DFT results

Calculations on SnAlSr (No. 194) with WC yield a density of states within about 0.4 eV of the Fermi level of 0.245 states/eV per atom.
With HSE06@PBE, we obtain for the (0001) Pt3Mg2O8 surface (No. 166) (4.8 Å film) an ionization potential of 5.7 eV.
With vdW-DF-cx, we obtain for Mn substituting for Ru (next to 1 Ge, 6 Ru and 6 Si) in Ru4GeSi3 (R3) (6.25% Mn) (remark: doubtful: the moment doesn't fit the electron count, so bands are partly filled on this k-mesh) a net spin moment of the cell of 0.900 μB and a largest spin moment on one atom of 0.887 μB.
With PBE+D3(BJ), we obtain for As2Se3 (P21/c) a mean spacing of the layers of 4.838 Å.
Calculations on the Ga_{Sb} defect in cuprostibite (Cu2Sb) (1 in 8) with AM05 (remark: doubtful: it includes the strain energy of another functional's geometry) yield a substitution energy of 0.1 eV.
With PBE, we obtain for the (11-20) Al2NP surface (No. 156) (3.5 Å film) a surface energy of 0.3 J/m².
Calculations on an atomically thin sheet of orthorhombic GeS (1 layer) with PET-OMat-S (machine-learned potential) (remark: doubtful: it includes the strain energy of another functional's geometry) yield a formation energy of -0.2 eV per atom.
Calculations on an atomically thin sheet of PtSnS2Se2 (No. 6) (3 layers) with LDA (remark: doubtful) yield an ionization potential of 6.1 eV.
With GLLB-SC, we obtain for zinc-blende AlP a calculated band gap of 2.8 eV. Measurements on it find a band gap of 2.45 eV (300 K, indirect absorption edge).
Calculations on the (110) SnPdTh surface (No. 216) (9.5 Å film) with PBEsol yield an electron affinity of 3.4 eV.
Calculations on the (11-20) Zr2HfS6 surface (No. 164) (9.4 Å film) with r2SCAN+rVV10 yield an electron affinity of 4.9 eV.
With RPBE, we obtain for the (110) Al2NiCo surface (No. 123) (4.0 Å film) (remark: doubtful: it includes the strain energy of another functional's geometry) a surface energy of 1.7 J/m².
With LDA, we obtain for a (111)-cut slab of NiAs2 (about 10 Å thick, with P for the outermost As) a work function of 5.2 eV.
Calculations on SnPb4SeTe3S (No. 44) with PBE (remark: doubtful: the cell and its end members may not have kept one structure) yield an energy of mixing from Pb4SnSeTe4 and Pb4SnSeS4 in the Imm2 structure of 20.13 meV/atom.
With MACE-MPA-0 (machine-learned potential), we obtain for NbTaSc2O8 (No. 3) a transverse speed of sound in a polycrystal of 3.399 km/s and an elastic Debye temperature of 494.9 K.
Calculations on the P_{S} defect in Hg2STe (No. 115) (under -0.5% of biaxial strain in the (001) plane, 1 in 8) with MACE-MPA-0+D3(BJ) (machine-learned potential) yield a substitution energy of 1.0 eV.
With PBE+D3(BJ), we obtain for GaAlCl6 (No. 5) a mean distance from Al to its 6 nearest neighbours of 2.332 Å and a mean distance from Ga to its 6 nearest neighbours of 2.382 Å.
Calculations on the Vac_{Zn}⁰ defect in ZnMgO2 (No. 166) (28-atom cell, from the pure elements) with PBE yield a formation energy of 4.7 eV.
Calculations on the (010) MoW2GeSi5 surface (No. 8) (9.1 Å film) with PBE yield a work function of 4.3 eV.
Calculations on CdSnAsP (I212121) with PBE yield a mean distance from P to its 4 nearest neighbours of 2.586 Å.
Calculations on CrFeBr6 (R3) with rev-vdW-DF2 (remark: not the ground state) yield a volume of 27 Å³ per atom.
Calculations on the Ba_{i}⁰ defect in CuBa2O2Se (No. 123) (24-atom cell) with PBE yield a density of states within about 0.4 eV of the Fermi level of 0.090 states/eV per atom.
With PBEsol, we obtain for the (10-10) TiWN2 surface (No. 164) (4.9 Å film) a density of states within about 0.2 eV of the Fermi level of 0.504 states/eV per atom.
With PBE, we obtain for the Sb_{Si} defect in NiSi2 (No. 166) (under -2% of biaxial strain in the (111) plane, 25% Sb) a lattice constant a of 3.772 Å, a lattice constant c of 11.21 Å, a mean distance from the doped site to its 10 nearest neighbours of 2.929 Å and a change in volume per atom of 16.83 %.